Simulation summary

Q: What does r²SCAN+rVV10 give for SrPtTe (space group No. 194)?
A: The formation energy is -1.22 eV/atom.

Task: estimate the DFT-r2SCAN result for BaPt4Sn12 (space group No. 204).
Answer: electrons per atom (filled shells, Ba 5p) 6.0, band centre from the Fermi level (filled shells, Ba 5p) -13.74 eV, electrons per atom (filled shells, Pt 5d) 9.0, band centre from the Fermi level (filled shells, Pt 5d) -3.55 eV, electrons per atom (filled shells, Sn 5s) 1.5 and band centre from the Fermi level (filled shells, Sn 5s) -7.01 eV

Task: estimate the DFT-r2SCAN result for La2Ni3GaGe4 (space group No. 115).
Answer: states at the Fermi level per eV per atom of its element (La 5d) 0.48, states at the Fermi level per eV per atom of its element (La 4f) 0.091, states at the Fermi level per eV per atom of its element (Ni 3d) 0.50, states at the Fermi level per eV per atom of its element (Ga 4s) 0.051, states at the Fermi level per eV per atom of its element (Ga 4p) 0.13 and states at the Fermi level per eV per atom of its element (Ge 4s) 0.046

Task: estimate the DFT-HSE06 result for Cs2RbP2 (space group C2/c).
Answer: calculated least direct gap 0.52 eV

Task: estimate the DFT-r2SCAN result for Sc5Rh2 (space group No. 15).
Answer: resistivity times mean free path along worst axis 41.0 ×10⁻¹⁶ Ω m²

Task: estimate the DFT-r2SCAN result for Sc4Rh2PdCu (space group No. 166).
Answer: formation energy -0.82 eV/atom

Q: What does DFT-r2SCAN give for CaAg2US4 (space group No. 8)?
A: The volume is 22.3 Å³/atom.

Q: What does DFT-r2SCAN give for Cu3HfS4 (space group Amm2)?
A: The plasma frequency is 2.54 eV, the rms Fermi velocity is 2.97 ×10⁵ m/s, the resistivity times mean free path is 23.5 ×10⁻¹⁶ Ω m², the lowest plasma frequency is 2.33 eV, the highest plasma frequency is 2.91 eV and the resistivity times mean free path along best axis is 17.9 ×10⁻¹⁶ Ω m².

Task: estimate the r²SCAN+rVV10 result for C20H28CuN10O8 (space group No. 2).
Answer: shear modulus 6.2 GPa, Young's modulus 16.5 GPa, Poisson ratio 0.34, density 1.67 g/cm³, hydrostatic bulk modulus 16.3 GPa and universal anisotropy index 2.7

Q: What does DFT-r2SCAN give for Rh3P2 (space group No. 115)?
A: The mean Bader basin volume (Rh) is 14.6 Å³ and the mean Bader basin volume (P) is 12.9 Å³.

Task: estimate the r²SCAN shifted to the HSE06 gap result for CsNpOsO6 (space group No. 74).
Answer: refractive index at long wavelengths 2.76, electronic permittivity 7.60, refractive index at 589 nm 3.23, birefringence at long wavelengths 0.835, birefringence at 589 nm 1.182 and onset of direct absorption at 1 per μm 1.59 eV

Q: What does r²SCAN+U give for MnFe3Nb8O24 (space group No. 1)?
A: The effective density of valence states at 300 K is 6.5e+20 per cm³, the distance to the next valence band of its spin is 0.01 eV and the distance to the valence top of the other spin is 1.23 eV.

Task: estimate the DFT-r2SCAN result for La4P3O4 (space group No. 38).
Answer: bulk modulus 72 GPa

Q: What does DFT-r2SCAN give for YMnSe3 (space group No. 62)?
A: The elastic constant (C11) is 81.7 GPa, the elastic constant (C12) is 51.5 GPa, the elastic constant (C13) is 65.7 GPa, the elastic constant (C22) is 120 GPa, the elastic constant (C23) is 53.2 GPa and the elastic constant (C33) is 130 GPa.

Task: estimate the DFT-r2SCAN result for CoNiP (space group No. 62).
Answer: reflectance (450 nm) 47 %, reflectance (550 nm) 52 %, reflectance (633 nm) 54 % and reflectance (650 nm) 54 %

Task: estimate the r²SCAN + spin-orbit coupling result for Rb2NaInF6 (space group No. 225).
Answer: r2SCAN gap with the coupling 6.45 eV

Task: estimate the r²SCAN+U result for Fr2Cu3FeF12 (space group No. 12).
Answer: nearest neighbours (Fe–F) 1.89 Å, nearest neighbours (Cu–F) 1.90 Å and nearest neighbours (Fr–F) 3.05 Å

Q: What does DFT-r2SCAN give for NbRuPtCu (space group No. 47)?
A: The unscreened plasma energy of free electrons is 3.74 eV, the least unscreened plasma energy over polarisations is 3.44 eV, the lowest plasmon is 13.78 eV, the sunlight absorbed by an opaque piece is 37 %, the daylight through a 10 nm film is 9 % and the width of hyperbolic range is 0.00 eV.

Task: estimate the DFT-r2SCAN result for Ca3Pt3Ga8 (space group No. 71).
Answer: permittivity at 633 nm (ε1) 1.5 and permittivity at 633 nm (ε2) 24

Task: estimate the r²SCAN+rVV10 result for AgHg2O2(NO3) (space group Pnma).
Answer: formation energy -0.40 eV/atom

Task: estimate the r²SCAN + spin-orbit coupling result for AgIn3Se5 (space group No. 1).
Answer: valence split off energy 0.26 eV, valence spin splitting 12 meV, valence spin splitting coefficient α 0.21 eV Å, conduction spin splitting 0.00 meV and conduction spin splitting coefficient α 0.09 eV Å

Task: estimate the DFT-r2SCAN result for BaY2Si2O7F2 (space group P-1).
Answer: electrons per atom (filled shells, O 2p) 5.1, band centre from the valence band top (filled shells, O 2p) -2.32 eV, electrons per atom (filled shells, F 2p) 5.6 and band centre from the valence band top (filled shells, F 2p) -3.05 eV

Q: What does r²SCAN+rVV10 give for RbAlUS4 (space group No. 2)?
A: The hole mass (at 16° from [1−10]) is 19 m_e and the hole mass (at 17° from [110]) is 24 m_e.

Task: estimate the r²SCAN+rVV10 result for La6RhSe5 (space group No. 12).
Answer: interband ε2 (3 eV) 6.3 and interband ε2 (5 eV) 7.5

Task: estimate the r²SCAN+rVV10 result for CoC4N2H4Cl2 (space group No. 65).
Answer: field gradient Vzz (N) -7.46 ×10²¹ V/m², field gradient's asymmetry (N) 0.44, quadrupole coupling size (N) 3.69 MHz, highest NQR line (N) 3.18 MHz, field gradient Vzz (H) 2.89 ×10²¹ V/m² and field gradient's asymmetry (H) 0.07

Q: What does r²SCAN+rVV10 give for Sr3La2Pt4Zn2 (space group P-3m1)?
A: The formation energy is -0.77 eV/atom.

Q: What does r²SCAN+rVV10 give for AgHgSI (space group No. 19)?
A: The volume is 28.8 Å³/atom.
As measured, AgHgSI (Pmma) has a volume of 29.06 Å³/atom (diffraction).

Task: estimate the DFT-r2SCAN result for CsCd2 (space group No. 74).
Answer: states at the Fermi level 0.67 per eV per atom

Task: estimate the r²SCAN+rVV10 result for Sc4SnBiTe2 (space group P2/m).
Answer: volume 25.7 Å³/atom

Task: estimate the DFT-r2SCAN result for Zr2CuIn (space group I4/mmm).
Answer: mean Bader basin volume (Zr) 18.9 Å³, mean Bader basin volume (Cu) 16.3 Å³ and mean Bader basin volume (In) 23.6 Å³

Q: What does r²SCAN+rVV10 give for Rb3U3TiS8 (space group R-3m)?
A: The site moments (U) is 2.27 μB and the site moments (Ti) is 1.08 μB.

Task: estimate the DFT-r2SCAN result for perovskite-type ScRh3B.
Answer: electrons per atom (filled shells, Sc 3d) 1.6, band centre from the Fermi level (filled shells, Sc 3d) -2.41 eV, electrons per atom (filled shells, Rh 4d) 8.3, band centre from the Fermi level (filled shells, Rh 4d) -2.76 eV, electrons per atom (filled shells, B 2p) 2.4 and band centre from the Fermi level (filled shells, B 2p) -4.63 eV